Crystal	Space group	System	measured	Functional	Remark	Result
LaAlC	No. 63	-	-	PET-MAD-S 1.6 (machine-learned potential)	-	lowest optical-branch frequency at the BZ center (negative for an imaginary mode) 96.96 cm^-1
Al3W3Mo2	Cmm2	-	-	EAM (force field)	doubtful: it relaxed to a cell whose proportions differ from the given one's by over 8%	lowest optical-branch frequency at the BZ center (negative for an imaginary mode) 11.57 cm^-1
MgPb₃S₄	No. 12	-	-	AK13	-	harmonic average of the effective mass of holes over crystal directions 0.317 m₀
RbAuF₆	No. 148	+1% biaxial strain in the (0001) plane	-	SevenNet-0 (machine-learned potential)	-	E(ε) − E(0) 0.308 meV/atom; average in-plane stress (tensile positive) 0.264 GPa
Ba₂CuInO₃S	No. 129	+4.5% shear strain between [110] and [001]	-	MN15	doubtful: the cells may differ in a second way, such as a distortion that only some of them made, so their differences needn't come from the stated change	calculated direct band gap 3.365 eV
PBr₂	No. 2	-	-	r2SCAN+D3(BJ)	-	ΔE_f -0.5 eV per atom
MgSc2ZrO6	R3	-	-	MACE-MPA-0 (machine-learned potential)	-	G_Hill 75.10 GPa; VRH-averaged elastic modulus E 193.6 GPa; C11 274.2 GPa; C12 123.4 GPa; C13 90.63 GPa; C33 231.2 GPa
CdSn₂Se₃	No. 71	-	-	DFT-r2SCAN	-	ΔE_f -0.5 eV per atom
RbCuSi₂	No. 131	-	-	DFT-PBEsol	doubtful: it relaxed to a cell whose proportions differ from the given one's by over 8%; without LO-TO splitting	maximum zone-center phonon frequency (no LO-TO splitting) 696 cm^-1
Sc₃InGa₂Al₄P₁₀	No. 5	-	-	DFT-r2SCAN	-	cell volume per atom 23 Å^3/atom
Ge2In2S5	P-3m1	-	-	rev-vdW-DF2	-	cell volume per atom 21 Å^3/atom
InAl₂BAs₄	No. 8	-	-	DFT-r2SCAN	-	ΔE_f -0.2 eV per atom
ZrHfGa₄	No. 191	-	-	HSE12	-	N(E) within ~0.2 eV of E_F 0.122 states/eV per atom
ScBiTe	No. 129	-	-	DFT-r2SCAN	-	bulk elastic modulus 62 GPa
Ti2CoPd3Ge3	Amm2	-	-	DFT-HSE06	-	N(E) within ~0.2 eV of E_F 0.351 states/eV per atom; electron spin polarization in an energy window around E_F -4.27 %; largest local magnetic moment (spin contribution) 2.243 μ_B
lead tetrafluoride	No. 15	-	-	rVV10	doubtful	harmonic average of the effective mass of holes over crystal directions 2.909 m₀
Sc₅BiSe₄	No. 71	-1% biaxial strain in the (001) plane	-	DFT-r2SCAN	-	N(E) within ~0.2 eV of E_F 0.560 states/eV per atom; E(ε) − E(0) 1.972 meV/atom; average in-plane stress (tensile positive) -1.520 GPa
TmCuGe	P63mc	-	-	SCAN+rVV10	-	N(E) within ~0.2 eV of E_F 1.658 states/eV per atom; electron spin polarization in an energy window around E_F -89.44 %; largest local magnetic moment (spin contribution) 1.733 μ_B
Cu2HgPbS3Se	Cc	-	-	DFT-PBEsol	-	ΔE_f -0.2 eV per atom
CsInMo2O8	P-3m1	-2.4% uniaxial strain along [11-20]	-	MACE-MPA-0 (machine-learned potential)	-	E(ε) − E(0) 0.796 meV/atom; uniaxial tensile stress (negative in compression) -1.020 GPa
pyrochlore lead metastannate	-	-	band gap 2.8 eV (powder, UV-vis diffuse reflectance)	DFT-HSE06	-	calculated E_g 0.0 eV
MoCo₃Si₄	No. 146	-	-	BLYP	-	N(E) within ~0.2 eV of E_F 0.759 states/eV per atom
MoCr₂C	No. 63	-	-	WC	-	N(E) within ~0.2 eV of E_F 0.737 states/eV per atom
MnSO4	Cmcm	+4.5% shear strain between [010] and [100]	-	mBJ	-	calculated E_g 4.0 eV